Simulation summary

crystal & symmetry & system & method & theoretical bandgap [eV] & experimental value \\
\hline
SnTiS4 & #10 & - & vdW-DF & 0.0 & - \\
HgCd3Cl5Br3 & #8 & nanosheet, 1-layer-thick film & HSE06@PBE & 3.9 & - \\
layered α-AlLiO2 & - & - & PBE & 6.5 & - \\
cubic BaCl2 & #225 & (111) surface, 8.5 Å thick layer & PBE0@PBE & 7.3 & - \\
MgB2 & #65 & - & r2SCAN & 0.0 & MgB2 (P6/mmm): band gap = 0 eV (a metal, no gap) \\
SnF4 & I4/mmm & sheet, 2 layers & HSE06@PBE & 6.0 & - \\
Mg3CoSi2O8 & Pmc21 & - & WC & 0.0 & - \\
Zn3STe2 & Cm & - & PBEsol & 0.5 & - \\
InAlGa2O6 & #146 & - & HSE06@PBE & 4.4 & - \\
MgHg2SeTe2 & #119 & - & HSE06 & 0.8 & - \\
2H-WTe2 & - & nanosheet, 3-layer stack & HSE06@PBE & 1.3 & WTe2 (6-layer polytype, Pmn21): band gap = 0.03 eV (film, doped, 2 layers, 10 K, ARPES) \\
GaScMgO4 & #160 & (11-20) surface, 8.2 Å thick layer & PBE & 3.1 & - \\